Simulation summary

[PBEsol] Pt2ZnAl2 [No. 164], at a pressure of 8 GPa: volume = 15.1 Å³/atom
[PET-OMAD-S (machine-learned potential)] BeCu2SiS4 [No. 121]: volume = 16.3 Å³/atom
[r²SCAN] Tl2VSCl5 [No. 107], +1% isotropic strain within the (001) plane: volume = 25.6 Å³/atom
[vdW-DF] CoPdSn2 [No. 164]: volume = 20.2 Å³/atom
[WC] TlBiCl6 [No. 166]: volume = 31.8 Å³/atom
[PET-OMAD-S (machine-learned potential)] Mg5Zn [Amm2]: volume = 20.6 Å³/atom
[HSE12s] kesterite-type Cu2ZnSiS4: volume = 18.4 Å³/atom; vs experimental value: Cu2ZnSiS4 (Pmn21): volume 18.26 Å³/atom (296 K, diffraction)
[r²SCAN] Zr2NbSb [No. 123]: volume = 21.1 Å³/atom